Computed values

wurtz-stannite CdCu2SiSe4, C atom occupying a Se lattice site (site 2 of 3), 1 in 16 by GAM (remark: doubtful) -> total spin magnetic moment of the cell 0.029 μB
Pt3Cs2S4 (space group Fmmm), neutral Pt-on-S antisite defect, 36-atom cell by DFT-r2SCAN -> calculated maximum bandgap in the neighbourhood of the Fermi energy 1.580 eV, calculated E_gap (HOMO-LUMO) 1.580 eV
VNb4O12 (space group P1), neutral O vacancy (site 12 of 12), 34-atom cell by DFT-PBEsol -> mean outward NN displacement Δr around the defect 0.251 Å, largest displacement of a host atom 0.523 Å
ordered In0.5Ga0.5O (space group R-3m), (11-20) slab, 6.0 Å film by r²SCAN+D3(BJ)-ATM (remark: doubtful: it includes the strain energy of another functional's geometry) -> γ_surf 1.40 J/m²
1T-PdSe2 (space group P-3m1), neutral Pd vacancy, 27-atom cell by r²SCAN+rVV10 -> DOS within ~0.4 eV of E_F 0.431 states/eV per atom
Zn2Cd3MgTe5S (space group Cm) by DFT-PBEsol -> energy relative to the composition-weighted average of MgCd3Zn2S6 and MgCd3Zn2Te6 in their Cm forms 42.38 meV per atom, directionally averaged hole effective mass (harmonic mean) 0.212 m_e
CuBaO6I (space group P312), neutral Li interstitial defect, 54-atom cell by DFT-PBEsol -> total spin magnetic moment of the cell 11 μB, maximum local spin moment 0.888 μB
ordered Ba0.5Sr1.5Zn (space group C2/m), neutral Sr vacancy (site 3 of 3), 36-atom cell by DFT-r2SCAN -> mean outward NN displacement Δr around the defect -0.025 Å, largest displacement of a host atom 0.254 Å
Ag3Ca3As2Sb (space group P-62m), (10-10) slab, 12.5 Å film by DFT-r2SCAN -> work function 2.23 eV
ScMnF5 (space group C2/c), neutral F vacancy (site 1 of 3), 28-atom cell, from the pure elements by DFT-r2SCAN -> E_f 6.57 eV
A15 IrMo3, Ti atom occupying a Mo lattice site, 1 in 24 by TM -> DOS within ~0.4 eV of E_F 1.065 states/eV per atom
Y4SiAsS2 (space group P2/m), In atom occupying a Si lattice site, 1 in 4 by DFT-r2SCAN -> a 7.018 Å, lattice parameter b 4.030 Å, c 7.043 Å, mean dopant–neighbour distance over the 6 closest atoms 2.949 Å, per-atom volume change ΔV/V_0 1.035 %
Sn5AuP4 (space group I4/mmm), (110) slab, 11.1 Å film by DFT-r2SCAN -> γ_surf 0.43 J/m²
SrPtWO6 (space group P312), (11-20) surface, 7.9 Å film by DFT-r2SCAN (remark: doubtful: a missing or small moment may come from starting with too little spin, or none) -> E_vac − E_CBM 5.76 eV
AgCrY2C (space group P4/mmm), neutral Ag vacancy, 30-atom cell, from the pure elements by PET-OMat-S (machine-learned potential) -> E_f 1.47 eV
Mn5Si3-type Zr5Si3 (space group P6_3/mcm) by r²SCAN+SOC -> DOS within ~0.4 eV of E_F 0.467 states/eV per atom
Ru4RhAl5, (110) film, about 9 Å thick ({310} on the underlying cubic axes), with Pt for the outermost Al by optB88-vdW -> DOS within ~0.2 eV of E_F 1.006 states/eV per atom
Hf2ZrS4Se2 (space group C2), sheet, 1 layer by r²SCAN+D3(BJ) -> E_vac − E_CBM 5.09 eV
PdIr3Ca2Ge4 (space group P-4m2), neutral O interstitial defect, 30-atom cell by DFT-PBEsol -> DOS within ~0.4 eV of E_F 0.452 states/eV per atom
PtNbGe (space group P-6m2), (11-20) slab, 6.5 Å film by DFT-r2SCAN -> γ_surf 1.67 J/m²
CdTe (space group Pbca), (010) surface, 9.2 Å film by DFT-r2SCAN -> E_vac − E_CBM 3.61 eV; vs experiment: CdTe (F-43m): electron affinity 4.28 eV
RhZrMg (space group Pnma), Ir atom occupying a Rh lattice site, 1 in 8 by DFT-r2SCAN -> DOS within ~0.4 eV of E_F 0.573 states/eV per atom
ordered Ta0.8Nb0.2Mo (space group P4/mmm), (110) slab, 9.0 Å film by r²SCAN+D3(BJ)-ATM+SOC (remark: doubtful: it includes the strain energy of another functional's geometry) -> γ_surf 3.11 J/m²
SnCdAsSb (space group I2_12_12_1), P atom occupying a Sb lattice site, 12.5% P by HSEsol -> calculated E_gap (HOMO-LUMO) 0.188 eV
Sr5Ge3 (space group I4/mcm), Si substituting for Ge (8-fold site), 1 in 12 by rev-vdW-DF2 (remark: doubtful: it includes the strain energy of another functional's geometry) -> ΔE_sub 0.68 eV
InTi, (001) surface slab, about 10 Å thick ({10-10} on the underlying hexagonal axes) by DFT-PBEsol -> a 2.996 Å, lattice parameter b 4.851 Å, mean NN distance 2.910 Å, out-of-plane distance between the outermost atoms 8.604 Å
Mg3Pr (space group Fm-3m), (110) surface, 5.2 Å film by mBEEF -> work function 3.36 eV
Nb3Ti3C2 (space group Pmm2) by PET-MAD-S 1.6 (machine-learned potential) -> Hill-averaged shear modulus G_H 72.23 GPa, isotropic Young's modulus in the Voigt–Reuss–Hill (VRH) scheme 187.4 GPa, Γ-point frequency of the computational cell's topmost phonon branch 704.0 1/cm, energy relative to the composition-weighted average of Nb3C and Ti3C in their Pmmn forms 7.390 meV per atom, VRH Poisson's ratio 0.297, aggregate compressional wave velocity V_P 6.311 km/s
NbTbBa2O6 (space group I4/m), (100) slab, 11.9 Å film by DFT-PBEsol -> net spin moment 0.60 μB per atom
Ta2NbRu (space group Fm-3m), (110) surface, 9.0 Å film by HISS+SOC -> work function 4.69 eV
BiSn2Zn (space group R3m), (11-20) slab, 6.5 Å film by DFT-PBEsol -> γ_surf 0.45 J/m²
Pd4Rh (space group R-3m), neutral Pd vacancy (next to 9 Pd and 3 Rh), 35-atom cell, Pd-rich by DFT-PBEsol -> E_f 1.44 eV